With EV93, we obtain for CaAlGa3O7 (P1) (+2% uniaxial strain along [010], other dimensions held) a computed E_g^dir of 3.416 eV.
Calculations on AgAlHg2SSe3 (Cm) with HSE06 hybrid DFT yield a computed bandgap energy of 1.10 eV.
With PET-MAD-S 1.6 (machine-learned potential), we obtain for CuFrLiPo2 (I-4m2) (remark: doubtful: it relaxed to a cell whose proportions differ from the given one's by over 8%) an average volume per atom of 32.8 Å³/atom.
Calculations on ordered Hg0.8Cd0.2S (I-4m2) with PBEsol0 yield a computed E_g^dir of 1.101 eV.
Calculations on HgCN2 (P21/c) with rVV10 yield a computed bandgap energy of 1.59 eV.
Calculations on SrCaS2 (R-3m) with r2SCAN meta-GGA yield a formation energy from the elements of -2.47 eV/atom.
Calculations on MgSSeZn (P6_3mc) with DD-r²SCANH yield a computed E_g^dir of 3.679 eV.
Measurements on unstrained CaO (Fm-3m) find a volume of 13.94 Å³/atom (298 K, diffraction). With PET-OMat-S+D3(BJ) (machine-learned potential), we obtain for rock-salt calcium oxide (-2% biaxial strain in the (110) plane) an average volume per atom of 13.4 Å³/atom.
Calculations on MgMoO4 (Cmcm) with TASK yield a direction-averaged hole mass m_h (harmonic mean) of 1.386 m_0.
Calculations on MgNi2Zr (Fm-3m) with PBEsol+DMFT yield a largest persistent d-electron local moment in the paramagnet of 0.094 Bohr magnetons, a max. d-shell μ_inst of 0.994 Bohr magnetons and a quasi-particle mass in units of the bare band mass of 1.244.
Calculations on BrPZn2 (I-42d) with r²SCAN+D3(BJ)-ATM (remark: doubtful) yield a direction-averaged hole mass m_h (harmonic mean) of 0.723 m_0.
Calculations on CaO6Pb2Pt (Cmmm) with optB88-vdW (remark: without LO-TO splitting) yield a highest phonon wavenumber at q = 0 (without LO–TO splitting) of 578 cm^-1.
Calculations on Al4NbZr (F-43m) (+1% biaxial strain in the (001) plane, other dimensions held) with r²SCAN+rVV10 yield a computed bandgap energy of 0.00 eV.
Calculations on N3NbTaTi (Amm2) with DFT-LDA (remark: doubtful: it includes the strain energy of another functional's geometry) yield a formation energy from the elements of -1.65 eV/atom.
Calculations on Pt2Rh2Ti3V (Fmmm) with HSE06 hybrid DFT (remark: not the ground state; doubtful) yield a DOS within ~0.4 eV of E_F of 0.677 states/eV per atom, a highest Γ-point phonon frequency of the simulation cell of 325.6 cm^-1 and a mixing energy relative to V2RhPt and Ti2RhPt in the P4/mmm structure of 13.68 meV per atom.
Calculations on PbSnSe2 (P4/mmm) (+1.6% biaxial strain in the (001) plane) with r2SCAN meta-GGA yield a lowest q = 0 optical phonon frequency ν_opt (minus sign if imaginary) of -80.12 cm^-1.